First-principles data

With HSE06, we obtain for hexagonal lanthanum(III) oxide a mean atomic volume of 16 A^3/atom. Measurements on La2O3 (Ia-3) find a volume of 18.62 Å³/atom (diffraction). Calculations on SnRaLiNaSe$_4$ (I-4) (uniaxial strain ε = +3.6% along [001]) with PBEsol yield a mean atomic volume of 29 A^3/atom. Calculations on hafnium indium carbide MAX phase (pressurized to 8 GPa) with MS0 yield a mean atomic volume of 16 A^3/atom. Calculations on LaTeI (P4/nmm) with r2SCAN yield a mean atomic volume of 35 A^3/atom. Calculations on nitratine (sodium nitrate) (R-3c) with r2SCAN yield a mean atomic volume of 12 A^3/atom. In the lab, NaNO3 (R-3c) shows a volume of 12.28 Å³/atom (diffraction). Calculations on kesterite CuLi$_2$PS$_4$ with HSE06 yield a mean atomic volume of 19 A^3/atom. With PBEsol, we obtain for AlB$_3$N$_4$ (P-4m2) (uniaxial strain ε = +3% along [110]) a mean atomic volume of 7 A^3/atom. With r2SCAN+D3(BJ)-ATM, we obtain for AlB2-type yttrium diboride a mean atomic volume of 12 A^3/atom. In experiments on it, the volume is 12.12 Å³/atom (diffraction). With r2SCAN, we obtain for K₄ZnBi₂ (R-3m) a mean atomic volume of 45 A^3/atom. Experiment gives K4ZnBi2 (C2221) a volume of 40.82 Å³/atom (293 K, diffraction). With r2SCAN+D3(BJ), we obtain for Al$_3$PdSc$_2$ (R-3m) a mean atomic volume of 17 A^3/atom. With PBEsol, we obtain for Gd$_2$B (R-3m) a mean atomic volume of 25 A^3/atom. With PBEsol, we obtain for Be$_2$SiCN$_4$ (I2$_1$2$_1$2$_1$) a mean atomic volume of 7 A^3/atom. With MACE-MPA-0 (machine-learned potential), we obtain for LiGeN (P6$_3$mc) a mean atomic volume of 13 A^3/atom. With PBEsol, we obtain for Mo2GeSi3 (P4mm) a mean atomic volume of 14 A^3/atom. With HSE06, we obtain for AuBa$_2$O$_2$Cl (R-3m) a mean atomic volume of 26 A^3/atom. Calculations on magnesium sesquicarbide (C2/m) with PBEsol yield a mean atomic volume of 11 A^3/atom.